Task: estimate the PBE0@PBE result for the sodium lithium iodide Na<sub>3</sub>LiI<sub>4</sub> in P-43m, no. 215.
Answer: calculated band-gap energy 5.5 eV

Q: What does HSE06@PBE give for zinc-blende ZnS in F-43m, no. 216 (+1% biaxial strain parallel to (111), zero out-of-plane strain)?
A: The calculated band-gap energy is 3.3 eV.
In the lab, unstrained ZnS (sphalerite, F-43m) shows a band gap of 3.67 eV.

Q: What does rev-vdW-DF2 give for hexagonal boron nitride (uniaxial strain ε = +1% along [11-20])?
A: The calculated band-gap energy is 3.5 eV.
In experiments on unstrained BN (P63/mmc), the optical gap is 5.96 eV (luminescence excitation).

Task: estimate the r²SCAN result for the indium selenide In<sub>6</sub>Se<sub>7</sub> in P2<sub>1</sub>/m, no. 11 (uniaxial strain ε = -0.8% along [010]).
Answer: calculated band-gap energy 0.2 eV
Experiment gives unstrained In6Se7 (monoclinic, In6Te7 type, P21/m) a band gap of 0.34 eV (indirect).

Task: estimate the HSE06@PBE result for the gallium aluminum tin oxide Ga<sub>2</sub>Al<sub>2</sub>SnO<sub>8</sub> in C2/m, no. 12 ((001)-plane biaxial strain: +2%).
Answer: calculated band-gap energy 4.3 eV

Task: estimate the GGA-PBEsol result for a 2D sheet of Ga<sub>3</sub>TeS<sub>2</sub>.
Answer: calculated band-gap energy 1.6 eV

Q: What does GW (G₀W₀@LDA) give for titania in P4<sub>2</sub>/nmc, no. 137?
A: The calculated band-gap energy is 3.9 eV.
Experiment gives TiO2 (anatase, I41/amd) a band gap of 3.2 eV.

Task: estimate the GW (G₀W₀@PBEsol) result for Al<sub>2</sub>PSb in R3m, no. 160 (under 2 GPa).
Answer: calculated band-gap energy 1.0 eV